Computed values

WMoS4 [Cm] by hybrid DFT (HSE06) => calculated band gap 0.00 eV; vs observed: WMoS4 (alloy, P63/mmc): band gap 1.4 eV (photoluminescence at ambient conditions)
SrSbO3 [P21/c] by DFT (r2SCAN) => energy of formation -2.20 eV/atom
AuSeBr [P21/c] by rev-vdW-DF2 => density 6.99 g/cm³, energy above competing phases 27 meV/atom
Hg₂SeS [P4̄m2] by hybrid DFT (HSE06) => calculated band gap 0.00 eV
YCaLiN₂ [P3m1] by r²SCAN+rVV10 => hydrostatic piezoelectric coefficient 0.9 pC/N, least principal strain coefficient in a field along the polar axis -1.4 pC/N, largest piezoelectric shear coefficient 27.1 pC/N, largest coupling of a shear thickness vibration 12.5 %
GaNb₃B₄ [P6̄m2] by linear response in PBEsol => electron-phonon coupling λ 0.37
Heusler Ru2MnGa [Fm-3m] by DFT (r2SCAN) => volume 13.2 Å³/atom
Zn₂BaP₂ [Pnma] by hybrid DFT (HSE06) => energy of formation -0.81 eV/atom